Calculated properties

| formula | space group | system | theory | remark | bulk elastic modulus [GPa] | expt. |
|---|---|---|---|---|---|---|
| MgFeO2 | P4/mmm | - | MACE-MPA-0 (machine-learned potential) | - | 129 | - |
| TaNbIr10 | C2/m | - | DFT-r2SCAN | - | 347 | - |
| wurtzite HgTe | P63mc | - | r²SCAN+rVV10 | - | 42 | HgTe (zincblende, F-43m): bulk modulus 43 GPa |
| Ba2AuP | R3m | - | PET-OMat-S (machine-learned potential) | - | 25 | - |
| WPd5Te | P4/mmm | - | MACE-MPA-0 (machine-learned potential) | - | 128 | - |
| Sc2Ir3PdSi4 | P-4m2 | in the unit cell of La2Ir3PdSi4 | DFT-r2SCAN | - | 99 | - |
| TaPt2 | Fd-3m | on the lattice of TaCo2 | MACE-MPA-0 (machine-learned potential) | - | 831 | - |
| neptunium triiodide | P6_3/m | - | SevenNet-0+D3(BJ) (machine-learned potential) | - | 26 | - |
| CaZrN2O8 | P-3 | - | DFT-r2SCAN | - | 65 | - |
| NiAg2Al3 | P3m1 | - | MACE-MPA-0 (machine-learned potential) | - | 90 | - |
| WMnFeGa | P4_222 | - | MACE-MPA-0 (machine-learned potential) | - | 171 | - |
| Zn4S3Te | Pm | - | PET-OMat-S (machine-learned potential) | - | 58 | - |
| Ga3As2Se | P-3m1 | - | SevenNet-l3i5 (machine-learned potential) | - | 61 | - |
| yttrium disilicate | Fd-3m | - | MACE-MPA-0 (machine-learned potential) | - | 224 | Y2Si2O7 (γ, P21/c): bulk modulus 112 GPa (ceramic) |
| NbAgGe2 | P4/nmm | - | DFT-r2SCAN | - | 135 | - |
| MgZn5Se6 | R3 | - | MACE-MPA-0 (machine-learned potential) | - | 54 | - |
| Ta3TiV2Pt2 | I4mm | - | DFT-PBEsol | - | 222 | - |
| CaInI3 | R3m | - | DFT-PBEsol | - | 14 | - |
| Sb2InSn | Cmmm | - | MACE-MPA-0 (machine-learned potential) | - | 46 | - |
| Ag2TlFeS4 | I-4 | - | PET-OMat-S (machine-learned potential) | - | 51 | - |
| barium aluminum niobate | Fm-3m | - | DFT-r2SCAN | - | 176 | - |
| AuAg | P2_1/m | - | MACE-MPA-0 (machine-learned potential) | - | 100 | - |
| Ti4Al3 | P6/mmm | - | EAM (force field) | doubtful: it relaxed to a cell whose proportions differ from the given one's by over 8% | 122 | - |
| Hf6Al2PN | C2/m | - | PET-OMat-S (machine-learned potential) | - | 130 | - |
| tantalum phosphide | P6_3/mmc | - | PET-OMAD-S (machine-learned potential) | - | 164 | TaP (I41md): bulk modulus 225 GPa (synchrotron XRD in a diamond anvil cell) |
| NiPt3Te4 | Fmmm | - | SevenNet-l3i5 (machine-learned potential) | - | 74 | - |
| Sn7Te | Fm-3m | - | MACE-MPA-0 (machine-learned potential) | - | 48 | - |
| iron oxychloride | P2/c | - | rVV10 | - | 45 | FeOCl (FeOCl type, Pmmn): bulk modulus 45 GPa (6 K, XRD equation of state) |
| tetracobalt nitride | Pm-3m | - | DFT-r2SCAN | - | 231 | - |
| nickel germanide | Pm-3m | - | DFT-PBEsol | - | 154 | - |
| Ba4SbTe2F | I4/mmm | - | DFT-PBEsol | - | 28 | - |
| Hf2ZrGe2 | P4/mbm | on the lattice of Hf2VGe2 | PET-OMat-S (machine-learned potential) | - | 191 | - |